Calculated properties

r2SCAN predicts that the Cr-Al compound CrAl (space group Cmmm) (without spin polarization) has a ΔE$_f$ of 0.10 eV atom⁻¹.
HSE06 predicts that Li$_2$TiTeO$_6$ (space group Pnn2) has a computed energy gap of 4.23 eV. Experiment gives it a band gap of 3.67 eV.
PBE gives Mo4NiSiB2 (space group I4/mcm) a volume of 12.1 Å³ per atom.
r²SCAN+rVV10 predicts that LuAgSe2 (space group R-3m) has a volume of 23.1 Å³ per atom.
r²SCAN+rVV10 predicts that potassium silver iodide (KAgI$_2$) (space group I$\bar{4}$2d) has a magnetic moment per atom of 0.00 μB per atom.
r²SCAN+D4 predicts that As$_2$Te$_{10}$Cl$_4$ (space group P1) has a computed energy gap of 0.95 eV.
r2SCAN predicts that calcium iron oxide (CaFeO$_3$) (space group R3) has a volume of 11.7 Å³ per atom.
PBE gives the Nd-Tl compound Nd$_5$Tl$_3$ (space group I4/mcm) a volume of 31.4 Å³ per atom.